First-principles data

r2SCAN+rVV10//rev-vdW-DF2 run on reaction Ru(C2H5)Cp(CO)2* → Ru(cyclo[CCHCHCHCH])(C2H5)(CO)2* + H* on Ru(10-15) precovered with 4.1 C2H5 per nm², slab area 1.69 × 10⁻¹⁴ cm² per cell (remark: the same calculation in rev-vdW-DF2 missed its lab check on clean surfaces' barriers; the barrier may be far too high, as the path may not begin at the reactant's lowest pose) finished: reaction barrier measured from the adsorbed reactant = 0.56 eV
HSE06-D3(BJ)//r2SCAN+rVV10 run on α-cristobalite SiO2(101) with 4.9 single silanols per nm², reaction O-Co(C5H5)* + HCOOH → O-Co(O2CH)* + CpH (co-reactant's ligand exchange; following O-H* + CoCp2 → O-Co(C5H5)* + CpH; the grafted Co is bonded to one O and one OH of the surface), 1.63 nm² cell (remark: not checked against measurements; its electronic state is in doubt; the reference surface isn't in its lowest form) finished: binding energy before reaction (negative if bound) = -0.80 eV, reaction energy from separated reactants to separated products = -0.40 eV, energy of the separated products relative to the separated reactants, at the best site found = -0.49 eV, E_rxn with the gaseous product still adsorbed, relative to the separated reactants = -0.59 eV
r²SCAN run on NbP (I4_1md), crystallizing in a NbAs-type lattice finished: a-axis lattice constant = 3.340 angstrom, c lattice constant = 11.449 angstrom; vs measured: a = 3.332 Å
r2SCAN+rVV10//rev-vdW-DF2 run on Al(EtCp)Cl2 adsorbed on Al-terminated NiAl(100) (remark: the same calculation in rev-vdW-DF2 missed its lab check; an adsorbate's ring lies on the surface, and has nearly left its metal) finished: chemisorption or physisorption energy (negative if bound) = -3.52 eV, formation energy ΔE_f with respect to solid aluminum and gaseous CH4, HCl and H2 = 1.92 eV